Crystal, Symmetry, Case, Method, Remark, Result, experimental value
FePtGeSi, "P21, no. 4", -, PBE, doubtful, enthalpy of formation -0.25 eV per atom, -
Ni5CuSb2, Amm2, -, revPBE, -, enthalpy of formation 0.00 eV per atom, -
BN, F-43m, at 6 GPa, revPBE, -, calculated lowest direct bandgap 8.867 eV, "BN (hexagonal (layered), P63/mmc): smallest direct gap 6.42 eV (film, 300 K, photocurrent excitation spectroscopy)"
SrPbP, "P-6m2, no. 187", at 2 gigapascals, r2SCAN, -, N(E) within ~0.2 eV of EF 0.289 states/eV per atom; Fermi velocity averaged over the Fermi surface 7.071 10⁵ m/s, -
rutile VO2, "P42/mnm, no. 136", ferromagnetic, PBEsol, -, unit-cell parameter a 4.540 angstrom; c 2.806 angstrom; density ρ 4.763 g/cm3; mean nearest-neighbour distance 1.907 angstrom, "VO2 (C4 (rutile type), P42/mnm): density 4.65 g/cm³; VO2 (rutile, P42/mnm): a = 4.54 Å (X-ray diffraction)"
ScNbSn2F6, "Amm2, no. 38", -, rVV10, -, unit-cell parameter a 6.606 angstrom; cell length b 3.041 angstrom; c 16.38 angstrom; density ρ 4.938 g/cm3; mean nearest-neighbour distance 2.233 angstrom, -
Tl3ScF6, "Fm-3m, no. 225", -, PBE, -, cell volume per atom 20.5 Å³/atom, -
GeSi4C7, "P-6, no. 174", under +0.75% shear between [11-20] and [1-100], PBE+D3(BJ), doubtful: the gap is so narrow that the bands may be inverted, hole conductivity effective mass (directional harmonic mean) 0.137 m_0, -
cubic perovskite LaCrO3, -, -, MS2, not the ground state, maximum site-projected spin moment 2.669 Bohr magnetons, "LaCrO3 (Pnma): ordered moment 2.49 μB (powder, for Cr, neutron diffraction)"
SiO2, P6222, -, BKS (force field), -, ΘD (elastic) 444.5 K, "SiO2 (amorphous, fused quartz): Debye temperature 496 K (from elastic constants, ultrasonic)"
CrZr2N3, "I4/mmm, no. 139", -, MACE-MPA-0 (machine-learned potential), -, bulk modulus 232 GPa, -
Li3AgMn2F12, "P-3, no. 147", -, PBE+U, -, "calculated band gap on the k-point mesh, which may exceed the true gap (0 if below 0.1 eV) 1.14 eV", -
FeSi-type RuSi, -, ε_biax = -1.5% in the (001) plane, PBE, -, density ρ 8.161 g/cm3; mean nearest-neighbour distance 2.397 angstrom; shortest center-to-vertex distance in the Ru coordination polyhedron 2.397 angstrom; longest center-to-vertex distance in the Ru coordination polyhedron 2.903 angstrom; lattice strain Δd/d0 of the (001) planes 1.759 %, "unstrained RuSi (FeSi type, P213): density 8.25 g/cm³"
Ti2WMoS8, "P3m1, no. 156", -, LDA, -, N(E) within ~0.4 eV of EF 0.224 states/eV per atom, -
Pb2CdSe3, "P-3m1, no. 164", -, r2SCAN, -, bulk modulus 59 GPa, -
Bi2S3, -, "2D slab, uniaxial strain of +6% parallel to the shortest primitive vector, no Poisson relaxation", LDA, -, electron affinity 5.94 eV, -
NbZrS2Te2, -, "2D slab, biaxially strained in plane by +1.2%", r2SCAN, -, "N(E) within ~0.2 eV of EF 0.569 states/eV per atom; elastic strain energy 2.395 meV/atom; average in-plane stress σ2D (+ tensile, − compressive) 0.881 N/m", -
K2NiF6, "Fm-3m, no. 225", -, r2SCAN, doubtful, hole conductivity effective mass (directional harmonic mean) 8.268 m_0, -
rock-salt SnP, -, -4.5% uniaxial strain parallel to [001], PBE+D3(BJ), -, calculated bandgap 0.00 eV, -
LuAlN2, "P4/mmm, no. 123", -, PET-OMat-S (machine-learned potential), -, cell volume per atom 11.4 Å³/atom, -
YAlO3, "Imma, no. 74", "+2% (001) biaxial strain, out-of-plane dimension fixed", PBEsol, -, calculated bandgap 4.39 eV, -
FeGa2, P4/mmm, on the lattice of FeSi2, PBE, without LO-TO splitting, maximum zone-center phonon frequency (no LO-TO splitting) 332 cm-1, -
Ga3Al3N4P2, "Cm, no. 8", ε_biax = -3.6% in the (001) plane, PBEsol, -, cell volume per atom 12.9 Å³/atom, -
MnFeNi6, "P4/mmm, no. 123", -, revTPSS, -, total magnetic moment per atom 1.27 μB per atom, -
Au2SnSe3, Imm2, -, PBE, doubtful: it includes the strain energy of another functional's geometry, enthalpy of formation -0.10 eV per atom, -
YAgSe2, P212121, -, mBJ, -, calculated bandgap 1.74 eV, -
diamond-cubic Ge, -, -, PW91, -, GH 43.57 GPa; modulus of elasticity (Hill average) 105.2 GPa; elastic tensor component C11 103.8 GPa; elastic tensor component C12 37.99 GPa; elastic tensor component C44 52.58 GPa; Poisson's ratio νH in the Hill approximation 0.207, "shear modulus 53 GPa, Young's modulus 138 GPa, C11 128.5 GPa, C12 48 GPa (diamond), C44 68.3 GPa (diamond, 298 K, ultrasound), Poisson's ratio 0.26 (296 K)"
rock-salt ScN, Fm-3m, -, r2SCAN, -, cell volume per atom 11.5 Å³/atom, volume 10.94 Å³/atom (diffraction)
Al4C2Ge, "R3m, no. 160", -, LDA, doubtful: it includes the strain energy of another functional's geometry, enthalpy of formation 0.15 eV per atom, -
SnTiS2Se2, P2/m, -, LDA, doubtful: it includes the strain energy of another functional's geometry, enthalpy of formation -0.79 eV per atom, -
SbAlNP, "P3m1, no. 156", -, PBEsol, without LO-TO splitting, maximum zone-center phonon frequency (no LO-TO splitting) 607 cm-1, -
V2N, "P-3m1, no. 164", keeping the Ta2N lattice, r2SCAN, -, lowest ω_opt(Γ) (< 0 if imaginary) 173.6 cm-1, -